Compound	Space group	Case	Theory	Remark	Result	expt.
Zn3Cs2N2Te	P6/mmm	-	DFT (LDA)	-	formation energy per atom -0.25 eV/atom	-
Al3P2As	P3m1	-0.8% biaxial strain in the (0001) plane	HSE06@PBE	-	calculated min. direct gap 3.260 eV	-
AlBP2	C2/m	at 8 GPa	LAK	-	density of states within about 0.2 eV of the Fermi energy 0.204 states/eV per atom	-
high-temperature tetragonal lanthanum cuprate	-	+2% uniaxial strain along [001]	DFT (r2SCAN)	-	average transverse strain -0.557 %	-
Mo2Ta2S7Se	P3m1	+1.5% biaxial strain in the (0001) plane, other dimensions held	PBE+D3(BJ)	-	⟨dNN⟩ 2.456 Å; shortest Se–X distance (X in the first shell) 2.539 Å; maximum first-shell bond length around selenium 2.539 Å	-
AlGaN2	Cm	-2% biaxial strain in the (001) plane	DFT-PBE	-	maximum first-shell bond length around gallium 1.965 Å; strain perpendicular to the (001) plane 1.388 %	-
GeSiCSn	R3m	+1% uniaxial strain along [0001]	DFT-PBEsol	-	length of lattice vector a 3.719 Å; c lattice constant 18.54 Å; density ρ 5.190 g/cm^3; ⟨dNN⟩ 2.098 Å; shortest Si–X distance (X in the first shell) 1.896 Å; maximum first-shell bond length around silicon 1.896 Å	-
SnGeO4	Cmmm	+2% biaxial strain in the (001) plane, other dimensions held	rigid-ion Morse (force field)	-	E_strained − E_unstrained 14.26 meV atom⁻¹; average in-plane stress (σxx + σyy)/2 (tensile > 0) 10.18 GPa	-
L12 Pt3Mn	Pm-3m	at 6 GPa	DFT (LDA)	-	volume 13.8 Å3/atom	Pt3Mn (Pm-3m) at ambient pressure: volume = 14.83 Å³/atom (diffraction)
TiHfBaSrO6	P4/mmm	on the lattice of SrBaHfZrO6	HSE03	-	calculated electronic band gap 2.68 eV	-
fluorite-type iridium oxide	-	-	DFT (LDA)	doubtful: it includes the strain energy of another functional's geometry	formation energy per atom -0.76 eV/atom	IrO2 (P42/mnm): formation enthalpy = -241.5 kJ/mol (298 K)
Ga4AsP3	P-43m	+2.4% uniaxial strain along [110]	HSE06@PBE	-	calculated min. direct gap 1.737 eV	-